With HSE06, we obtain for V_N× (next to 2 Al and 2 Ga) in Al2 Ga1 In2 N5 [I-4m2, tetragonal] (50-atom cell) a calculated largest energy gap near the Fermi level of 1.947 eV and a calculated HOMO-LUMO gap of 0.000 eV. With PBEsol, we obtain for the (100) facet of Al1 Co2 U2 [P4/mbm, tetragonal] (14.0 Å film) a surface energy per unit area of 2.36 J m⁻². Calculations on As1 Fe1 Sb1 [P2/m, monoclinic] with r2SCAN yield a cell volume per atom of 17.5 Å^3/atom. With optB86b-vdW, we obtain for cinnabar CdTe [P3121] a calculated HOMO-LUMO gap of 0.112 eV. With PBEsol, we obtain for the (110) facet of Cu1 Pd1 Sc1 Sn1 [F-43m, cubic] (6.8 Å film) a work function φ of 4.20 eV. With HISS, we obtain for Ir2 Ni1 [Pnma, orthorhombic] a near-Fermi-level density of states (DOS, window half-width ≈ 0.4 eV) of 0.800 states/eV per atom. Calculations on Se_i× in Sb1 Sc1 Se2 Te1 [P1, triclinic] (40-atom cell) with HSE06+D3(BJ) yield a calculated largest energy gap near the Fermi level of 1.234 eV and a calculated HOMO-LUMO gap of 1.234 eV. Calculations on Sc2Hf2PdPt11 [I4/mmm] with r2SCAN yield a theoretical density of 17.61 g/cm3, a nearest-neighbor distance averaged over all atoms of 2.811 Å, an a-axis length of 5.649 Å, a lattice parameter c of 15.95 Å, a mean interatomic distance between platinum and its 12 nearest neighbouring atoms of 2.822 Å and a mean interatomic distance between palladium and its 12 nearest neighbouring atoms of 2.829 Å. Calculations on W2TiMoS8 [Pmm2] with HSE06 yield a near-Fermi-level density of states (DOS, window half-width ≈ 0.4 eV) of 0.163 states/eV per atom. Calculations on a neutral In vacancy (site 2 of 2) in MnIn2HfO6 [R3] (40-atom cell) with MVS yield a total magnetization of the cell of 17 μB and a maximum local spin moment of 4.538 μB. Calculations on Cd_Al (4-fold site) in Al5 Ba5 In1 [P-6m2, hexagonal] (1 in 15) with r2SCAN+D3(BJ)-ATM (remark: doubtful: the cells may differ in a second way, such as a distortion that only some of them made, so their differences needn't come from the stated change) yield a near-Fermi-level density of states (DOS, window half-width ≈ 0.4 eV) of 0.604 states/eV per atom. Calculations on the (10-10) facet of Ge1 La2 Rh3 [P63/mmc, hexagonal] (4.9 Å film) with MACE-MPA-0 (machine-learned potential) yield a surface energy per unit area of 1.10 J m⁻². With PET-OMat-S+D3(BJ) (machine-learned potential), we obtain for Ga2 Ru1 [Fddd, orthorhombic] a formation energy from the elements of -0.41 eV/atom. In experiments on Ga2 Ru1 (Fddd), the formation enthalpy is -123 kJ/mol (powder, high-temperature direct synthesis calorimetry). Calculations on the (100) facet of As1 In5 Sb4 [I-4, tetragonal] (10.2 Å film) with HISS+SOC (remark: doubtful: the cells may differ in a second way, such as a distortion that only some of them made, so their differences needn't come from the stated change) yield a VBM depth below vacuum of 5.17 eV. With HSE06, we obtain for H_i× in Se1 Te7 Zn8 [P3m1, trigonal] (48-atom cell, from the pure elements) (remark: doubtful: it includes the strain energy of another functional's geometry) an E_f of 2.49 eV. With rSCAN, we obtain for Al4 Sc1 W2 [I4/mmm, tetragonal] a near-Fermi-level density of states (DOS, window half-width ≈ 0.4 eV) of 0.433 states/eV per atom. With rev-vdW-DF2, we obtain for Ge_Mg in magnesium peroxide [Pa-3, cubic] (1 in 16) (remark: doubtful: it includes the strain energy of another functional's geometry) a substitution energy E_sub of 4.79 eV. Calculations on V_K× in F5 K2 Na1 O1 Ti1 [I4mm, tetragonal] (30-atom cell, from the pure elements) with PBEsol yield an E_f of 5.56 eV. Calculations on a neutral Ag vacancy in Mg2Y3Ag [P4/mmm] (24-atom cell, from the pure elements) with PBEsol yield an E_f of 1.59 eV. Calculations on Ni_Co in a sheet of Au1 Co1 F6 (1 in 4) with r2SCAN yield a calculated largest energy gap near the Fermi level of 1.227 eV and a calculated HOMO-LUMO gap of 1.227 eV. With MEAM (force field), we obtain for Cu1 Zr8 [I4/mmm, tetragonal] (remark: without LO-TO splitting) a highest optical phonon frequency at Γ of 177 cm^-1. With r2SCAN, we obtain for V_Ga× (site 3 of 5) in Ba2 Cu1 Ga7 [P4mm, tetragonal] (30-atom cell, from the pure elements) (remark: doubtful) an E_f of 1.46 eV. With PET-OMat-S (machine-learned potential), we obtain for Ag_Rh in Fe1 Hf3 Rh2 [P4/mmm, tetragonal] (1 in 8) a substitution energy E_sub of 2.08 eV. With r2SCAN, we obtain for Tl_In (site 1 of 2) in Ac1 Br6 In2 Rb1 [R3, rhombohedral] (1 in 6) a substitution energy E_sub of -0.53 eV. Calculations on the (11-20) facet of Cs1 Pr1 S2 [R-3m, rhombohedral] (4.2 Å film) with HSE06 yield a maximum local spin moment of 1.908 μB. Calculations on C_N in Ca4 Cl1 I1 N2 [R-3m, rhombohedral] (1 in 8) with r2SCAN+D3(BJ) yield a total magnetization of the cell of 1 μB and a maximum local spin moment of 0.667 μB. Calculations on Ba1 Ga1 Zn3 [I4mm, tetragonal] with r2SCAN+SOC yield a near-Fermi-level density of states (DOS, window half-width ≈ 0.4 eV) of 0.519 states/eV per atom. Calculations on the (311) facet of L12 Ni3Ge [Pm-3m, cubic] (4.3 Å film) with HSE06 yield a near-Fermi-level density of states (DOS, window half-width ≈ 0.2 eV) of 0.407 states/eV per atom. Calculations on the (100) facet of Ag1 S2 Y1 [P2/m, monoclinic] (13.0 Å film) with PBEsol yield an E_vac − E_CBM of 3.33 eV. With LDA, we obtain for Fe_W (next to 6 S) in S1 Se1 W1 [P-6m2, hexagonal] (1 in 8) a total magnetization of the cell of 2 μB and a maximum local spin moment of 1.736 μB. Calculations on Au_i× in Al3 Au2 Y1 [P6/mmm, hexagonal] (54-atom cell) with PBEsol (remark: doubtful) yield a near-Fermi-level density of states (DOS, window half-width ≈ 0.4 eV) of 0.280 states/eV per atom. Calculations on Sr_Ca (site 1 of 3) in breyite (calcium metasilicate) [P-1, triclinic] (1 in 6) with r2SCAN yield an a-axis length of 6.732 Å, a lattice constant b of 6.781 Å, a lattice parameter c of 9.519 Å, an average distance from the impurity site to the 6 nearest atoms of 2.518 Å and a relative change in mean atomic volume of 3.225 %.